formula, space group, system, method, remark, calculated VBM–CBM gap [eV], experiment
Ga4PAs3, No. 121, -, GGA-PBEsol, -, 0.76, "Ga4PAs3 (alloy, F-43m): band gap 1.72 eV (film, photoluminescence)"
YZnAsO, No. 129, -, TASK, -, 2.14, band gap 1.9 eV (optical)
Ge3S2Se3Te, No. 156, at the lattice parameters of Hf3S2Se3Te, HSE12s+SOC, -, 0.00, -
BaCdF4, Cmc21, -, vdW-DF-C09, -, 3.92, -
MoV2S6, No. 148, "uniaxial [11-20] strain of +2.4%, laterally clamped", HSE06 hybrid DFT, -, 0.00, -
Cd2Zn2STe3, P3m1, -, HSE06 hybrid DFT, -, 0.91, -
CdZn3S3Te, No. 156, -, PBEsol+U, -, 0.28, -
Cu2Ga4As2SeS3, No. 5, -, MVS, -, 0.90, -
CaAuF5, P-1, -, GGA-PBEsol, -, 2.53, -
TiAl2, No. 180, -, GGA-PBEsol, -, 0.00, -
SrCaMgBiSb, No. 36, -, HSE06 hybrid DFT, -, 0.82, -
ReO3-type WO3, -, -, GGA-PBEsol, -, 0.58, WO3 (phase not stated): band gap 2.6 eV (direct)
CdAlPSe, No. 160, -, M06-2X, -, 4.65, -
Cd2Hg2S3Te, No. 7, -, HISS, -, 1.53, -
L12 TiPt3, Pm-3m, -, vdW-DF-cx, -, 0.00, -
Cs2NaInI4, No. 10, (001) plane strained biaxially by +1%, TASK, -, 4.29, -
YGaCO, No. 166, at the lattice parameters of YAlCO, HSE06 hybrid DFT, -, 1.66, -
CdZnTe2, P3m1, -, HSE06 hybrid DFT, -, 1.64, -
scheelite-type BaWO4, I41/a, at 6 GPa, r2SCAN meta-GGA, -, 5.22, -
Hg3CdS4, P-43m, on the lattice of Hg3ZnS4, rSCAN, -, 0.31, -
Na3ClBr2, No. 164, -, r2SCAN meta-GGA, -, 5.02, -
ScMnRuSi2, No. 119, -, SCAN+rVV10, -, 0.00, -
Li2TeIBr5, No. 8, -2% uniaxial strain parallel to [100], HSE06+D3, -, 2.83, -
MnNiPdS6, No. 149, -, PBEsol+DMFT, not the ground state, 0.00, -